{"formula": "A-site-ordered perovskite NdCu₃Fe₄O₁₂", "xc": "r2SCAN+U+rVV10", "shear modulus of elasticity [GPa]": 105, "elastic modulus (E) [GPa]": 270}
{"formula": "TmCuAl", "sg": "P6̄2m, #189", "xc": "r2SCAN", "shear modulus of elasticity [GPa]": 48, "elastic modulus (E) [GPa]": 123}
{"formula": "TaRh₆In₅", "sg": "Cmmm, #65", "xc": "LDA", "shear modulus of elasticity [GPa]": 73, "elastic modulus (E) [GPa]": 195}
{"formula": "tialite (Al₂TiO₅)", "xc": "r2SCAN+rVV10", "shear modulus of elasticity [GPa]": 106, "elastic modulus (E) [GPa]": 271, "measured": "Young's modulus = 18 GPa (300 to 1260 K, mean over range, likely microcracked ceramic)"}
{"formula": "Na₂SO₃", "sg": "P3̄, #147", "xc": "r2SCAN+U+rVV10", "shear modulus of elasticity [GPa]": 25, "elastic modulus (E) [GPa]": 64}
{"formula": "YRu₂O₆", "sg": "P3̄1m, #162", "xc": "r2SCAN", "shear modulus of elasticity [GPa]": 66, "elastic modulus (E) [GPa]": 175}
{"formula": "Pd3Te4", "sg": "C2/m", "xc": "r2SCAN+rVV10", "shear modulus of elasticity [GPa]": 26, "elastic modulus (E) [GPa]": 70}
{"formula": "Li4V7O12", "sg": "P21", "xc": "r2SCAN+U", "shear modulus of elasticity [GPa]": 95, "elastic modulus (E) [GPa]": 236}
{"formula": "GdCuO₃", "sg": "R3̄c, #167", "xc": "r2SCAN+U", "shear modulus of elasticity [GPa]": 75, "elastic modulus (E) [GPa]": 198}
{"formula": "P₂Te₂O₉", "sg": "Cc, #9", "xc": "r2SCAN+rVV10", "shear modulus of elasticity [GPa]": 44, "elastic modulus (E) [GPa]": 107}
{"formula": "beta1-Cu₃Al", "sg": "Fm3̄m, #225", "xc": "r2SCAN", "shear modulus of elasticity [GPa]": 43}
{"formula": "α-MgPd₃", "sg": "I4/mmm, #139", "xc": "r2SCAN", "shear modulus of elasticity [GPa]": 43, "elastic modulus (E) [GPa]": 116}
{"formula": "Sc₃Pd₇Si₄", "sg": "C2/m, #12", "xc": "r2SCAN", "shear modulus of elasticity [GPa]": 59, "elastic modulus (E) [GPa]": 157}
{"formula": "Mg6Ni16Ge7", "sg": "Fm-3m", "xc": "r2SCAN", "shear modulus of elasticity [GPa]": 66, "elastic modulus (E) [GPa]": 172}
{"formula": "CuMg2V2O8", "sg": "P21/c", "xc": "r2SCAN+U", "shear modulus of elasticity [GPa]": 61, "elastic modulus (E) [GPa]": 156}
{"formula": "YCu₄P₃", "sg": "P4/nmm, #129", "xc": "r2SCAN", "shear modulus of elasticity [GPa]": 47, "elastic modulus (E) [GPa]": 125}
{"formula": "Sc4CP2", "sg": "Pbam", "xc": "PBEsol", "shear modulus of elasticity [GPa]": 65, "elastic modulus (E) [GPa]": 162}
{"formula": "K₂ZrGe₂O₇", "sg": "C2/c, #15", "xc": "LDA", "shear modulus of elasticity [GPa]": 41, "elastic modulus (E) [GPa]": 104}
{"formula": "Mg₃TeSe₂", "sg": "Cc, #9", "xc": "r2SCAN", "shear modulus of elasticity [GPa]": 16, "elastic modulus (E) [GPa]": 43}
{"formula": "CaMg₄Ga₂", "sg": "P4₂/mnm, #136", "xc": "r2SCAN", "shear modulus of elasticity [GPa]": 15, "elastic modulus (E) [GPa]": 40}
{"formula": "Hg₃ZrSe₂Br₆", "sg": "P2₁/c, #14", "xc": "r2SCAN+rVV10", "shear modulus of elasticity [GPa]": 10, "elastic modulus (E) [GPa]": 27}
{"formula": "Ca₃Al₄Si₆", "sg": "P3̄m1, #164", "xc": "r2SCAN", "shear modulus of elasticity [GPa]": 44, "elastic modulus (E) [GPa]": 107}
{"formula": "Li₂In₂Sn", "sg": "P3̄m1, #164", "xc": "r2SCAN+rVV10", "shear modulus of elasticity [GPa]": 20, "elastic modulus (E) [GPa]": 50}
{"formula": "SrSb₃", "sg": "C2/m, #12", "xc": "r2SCAN", "shear modulus of elasticity [GPa]": 17, "elastic modulus (E) [GPa]": 43}
{"formula": "TaAs₆O₁₂", "sg": "R3̄, #148", "xc": "r2SCAN", "shear modulus of elasticity [GPa]": 13, "elastic modulus (E) [GPa]": 32}
{"formula": "Mo₂C", "sg": "P3̄1m, #162", "xc": "r2SCAN", "shear modulus of elasticity [GPa]": 155, "elastic modulus (E) [GPa]": 399, "measured": "Mo2C (Pbcn): shear modulus = 139 GPa (ultrasonic pulse-echo); Mo2C (phase not stated): Young's modulus = 534 GPa"}
{"formula": "ordered Ta₀.₅Nb₀.₅C", "sg": "R3̄m, #166", "xc": "PBEsol", "shear modulus of elasticity [GPa]": 226, "elastic modulus (E) [GPa]": 552}
{"formula": "ordered Ga₀.₇₅Al₀.₂₅P", "sg": "I4̄2m, #121", "xc": "r2SCAN", "shear modulus of elasticity [GPa]": 56, "elastic modulus (E) [GPa]": 139}
{"formula": "CsSbS₂", "sg": "P2₁/c, #14", "xc": "r2SCAN", "shear modulus of elasticity [GPa]": 8, "elastic modulus (E) [GPa]": 21}
{"formula": "betaII-Li₂FeSiO₄", "xc": "r2SCAN+U", "shear modulus of elasticity [GPa]": 48, "elastic modulus (E) [GPa]": 124}
{"formula": "FeB-type HfB", "xc": "PBEsol", "shear modulus of elasticity [GPa]": 171, "elastic modulus (E) [GPa]": 403}
{"formula": "B2 YAu", "sg": "Pm3̄m, #221", "xc": "r2SCAN+rVV10", "shear modulus of elasticity [GPa]": 36, "elastic modulus (E) [GPa]": 97}